r²SCAN+D3(BJ) gives ZnGa2GeO6 (space group #164) a volume per atom of 11 A^3/atom. PBEsol predicts that ordered Ga0.4Al0.6P0.4Sb0.6 (space group #160) has a volume per atom of 25 A^3/atom. PBEsol gives TiIrBi (space group F-43m) a volume per atom of 20 A^3/atom. r2SCAN gives Mg2Ta2O7 (space group #12) a volume per atom of 14 A^3/atom. r2SCAN gives wolframite-type ScTaO4 (space group #13) (-0.75% isotropic strain within the (010) plane) a volume per atom of 12 A^3/atom. r2SCAN gives AgLiIn2Se4 (space group I-4) a volume per atom of 27 A^3/atom. PET-OMat-S (machine-learned potential) gives Pd8Te (space group #139) (under uniaxial strain of -1% in the [001] direction) a volume per atom of 16 A^3/atom. HSE06 predicts that TaNiGa (space group #216) (-1% isotropic strain within the (001) plane) has a volume per atom of 15 A^3/atom. HSE06 predicts that MgGeN2 (space group #160) (under uniaxial strain of -0.5% in the [0001] direction) has a volume per atom of 12 A^3/atom. r2SCAN predicts that Li3RhO4 (space group #65) (remark: not the ground state) has a volume per atom of 9 A^3/atom. HSE06 predicts that Fr2CsAgF6 (space group #225) has a volume per atom of 23 A^3/atom. r2SCAN predicts that AlGaTa2O8 (space group Cm) has a volume per atom of 12 A^3/atom. r2SCAN gives MgTi2Au3 (space group #123) a volume per atom of 17 A^3/atom. HSE06+D3(BJ) predicts that Bi3S3O2 (space group #139) (+0.8% isotropic strain within the (001) plane) has a volume per atom of 20 A^3/atom. Experimentally, unstrained Bi3S3O2 (I4/mmm) has a volume of 20.31 Å³/atom (diffraction). LDA gives FeRh3AlGa (space group #139) a volume per atom of 13 A^3/atom. EAM (force field) predicts that W (space group Pm-3n) (-2.4% biaxial strain in the (110) plane) has a volume per atom of 15 A^3/atom. Experiment gives unstrained W (Pm-3n) a volume of 16.42 Å³/atom (diffraction). r²SCAN+rVV10 gives Rh3Ni (space group #187) (remark: not the ground state; doubtful) a volume per atom of 13 A^3/atom. PET-OMAD-S (machine-learned potential) gives Sc3PtRh2Ga3 (space group #189) a volume per atom of 17 A^3/atom. PBEsol gives LaPdGa2Al4 (space group #123) a volume per atom of 19 A^3/atom. r2SCAN predicts that Cu2HgSiS4 (space group Pc) has a volume per atom of 19 A^3/atom. PBEsol predicts that greenockite (CdS) (under uniaxial strain of +3% in the [0001] direction) has a volume per atom of 25 A^3/atom. In the lab, unstrained CdS (P63mc) shows a volume of 25.12 Å³/atom (diffraction). mBEEF gives Y2Fe2CSi2 (space group C2/m) a volume per atom of 15 A^3/atom. r2SCAN gives rock-salt GaTe (space group #225) (under uniaxial strain of -2% in the [111] direction) a volume per atom of 25 A^3/atom. In the lab, unstrained GaTe (C2/m) shows a volume of 29.94 Å³/atom (diffraction). r2SCAN predicts that Li2MgSnSe4 (space group #82) has a volume per atom of 26 A^3/atom.